First-principles data

NiAgIn3 in P3m1, #156, +1% biaxial strain in the (10-10) plane | DFT-PBE | calculated band gap 0.00 eV
AuCuGe2 in P-3m1, #164, +2% biaxial strain in the (10-10) plane, other dimensions held | DFT-PBE | density of states within about 0.2 eV of the Fermi level 0.377 states/eV per atom | mean Fermi velocity 9.579 10⁵ m/s | energy relative to the unstrained cell 7.997 meV/atom | mean in-plane stress, positive in tension 3.633 GPa
Ni2AuPb in Fm-3m | BLYP | volume 17.1 Å³ per atom
ordered AlP0.5As0.5 in P-4m2, #115, +1.5% shear strain between [100] and [001] | DFT-PBE | static dielectric constant 11.0
Ti4NiBi2 in I4/mcm, #140 | DFT-PBE | volume 19.5 Å³ per atom
Sr2NbAgO6 in Fm-3m, on the lattice of Sr2NbCuO6 | PBE+rVV10L | density of states within about 0.2 eV of the Fermi level 0.245 states/eV per atom
Co5NiGe3Si3 in Imm2 | DFT-PBEsol | formation energy -0.28 eV per atom
ordered Cd0.2Zn0.8Te in I-4m2, #119 | MACE-MPA-0 (machine-learned potential) | volume 31.1 Å³ per atom
NbSnMo2S8 in P-6m2, #187 | rVV10 | density of states within about 0.4 eV of the Fermi level 0.251 states/eV per atom
ordered PbSnSe0.5S0.5Te in Pm, #6 | DFT-PBE (remark: doubtful: the gap is so narrow that the bands may be inverted) | mean electron effective mass 0.14 electron masses
LiMgPt4 in P-6 | PW91 | formation energy -0.56 eV per atom
ordered YRe2Si0.5Ge0.5C in Amm2, #38, -1.6% biaxial strain in the (001) plane | DFT-PBEsol | density of states within about 0.2 eV of the Fermi level 0.474 states/eV per atom | energy relative to the unstrained cell 8.648 meV/atom | mean in-plane stress, positive in tension -5.541 GPa
ZnSnO3 in R32, #155 | DFT-PBEsol | elastic Debye temperature 430.1 K
ordered Cd2Sn0.5Si0.5O4 in P2/m, #10, on the lattice of Zn4SnSiO8 | AM05 | calculated band gap 1.29 eV
ordered Al1.5Ga0.5O3 in Cm, #8, -4.5% biaxial strain in the (010) plane | HSE06@PBE | calculated smallest direct gap 6.289 eV [experiment: Al1.5Ga0.5O3 (alloy, R-3c): band gap = 7.88 eV (film, XPS energy-loss onset)]
α-Ta | DFT (r2SCAN) | density of states within about 0.2 eV of the Fermi level 1.262 states/eV per atom | mean Fermi velocity 6.204 10⁵ m/s
hexagonal ZnTe in P6_3mc, #186 | SevenNet-l3i5 (machine-learned potential) | elastic constant C44 15.88 GPa | Poisson's ratio (Hill average) 0.316 | longitudinal speed of sound in a polycrystal 3.565 km/s | transverse speed of sound in a polycrystal 1.849 km/s | elastic Debye temperature 199.0 K [experiment: ZnTe (F-43m): Poisson's ratio = 0.3 (isotropic average of measured elastic constants), longitudinal speed of sound = 3.8 km/s (298 K); ZnTe (zincblende, F-43m): Debye temperature = 223 K (from elastic constants, low-temperature limit)]
Se in P3_121, #152, +2% biaxial strain in the (0001) plane, other dimensions held | DFT (LDA) | calculated band gap 0.31 eV [experiment: unstrained Se (P3121): band gap = 1.75 eV (300 K)]
ordered Cd0.5Zn0.5TiO3 in R3, #146, +0.5% biaxial strain in the (0001) plane | DFT-PBEsol | calculated band gap 3.06 eV
ordered GeS0.25Se0.625Te0.125 in Pm, #6, +2% uniaxial strain along [100], other dimensions held | DFT (r2SCAN) | hole mass (harmonic mean over directions) 0.477 m_e
GeSe, sheet | hybrid DFT (HSE06) | ionization potential 4.77 eV
PtNi5 in Cmmm, #65, -2% uniaxial strain along [001] | MACE-MPA-0 (machine-learned potential) | volume 11.7 Å³ per atom
μ-Mo6Co7, +1.6% biaxial strain in the (0001) plane | DFT-PBEsol | net magnetic moment 0.14 μB per atom
dolomite-type BaB2TiO6 in R-3, #148, +2% uniaxial strain along [0001] | DFT-PBEsol (remark: without LO-TO splitting) | highest zone-center phonon frequency 1215 cm⁻¹
Cd3SeTe2 in P3m1, #156, -1.2% uniaxial strain along [0001] | PET-MAD-S 1.6 (machine-learned potential) (remark: without LO-TO splitting) | highest zone-center phonon frequency 177 cm⁻¹
Y2Mn2O7 in Fd-3m, no spin | DFT-PBEsol | lattice constant a 9.794 Å | density 5.651 g/cm³ | mean distance to the nearest neighbour 1.944 Å [experiment: Y2Mn2O7 (Fd-3m): a = 9.901 Å (powder)]
ordered W0.5Mo0.5S1.75Se0.25 in Pm, #6 | PBE+D3(BJ) | lattice constant a 5.484 Å | lattice constant b 3.169 Å | lattice constant c 12.21 Å | density 6.750 g/cm³ | mean distance to the nearest neighbour 2.411 Å | β of the conventional cell 90.04 °
BiSbS3 in P2_1/m, #11 | DFT (r2SCAN) | calculated smallest direct gap 0.692 eV
C16 Zr2Ni in I4/mcm, #140, +3% biaxial strain in the (100) plane, other dimensions held | EAM (force field) | energy relative to the unstrained cell 23.17 meV/atom | mean in-plane stress, positive in tension 6.394 GPa
VSnSe4, atomically thin sheet | DFT (LDA) | work function 5.61 eV
AgIn in P-6m2, #187, +4.5% biaxial strain in the (0001) plane | r²SCAN+rVV10 | density of states within about 0.2 eV of the Fermi level 0.304 states/eV per atom | mean Fermi velocity 11.70 10⁵ m/s | mean in-plane stress, positive in tension 3.050 GPa
ordered Mg0.75Zn0.25Se in P-43m, #215 | HSE06+D3(BJ) | calculated band gap 3.12 eV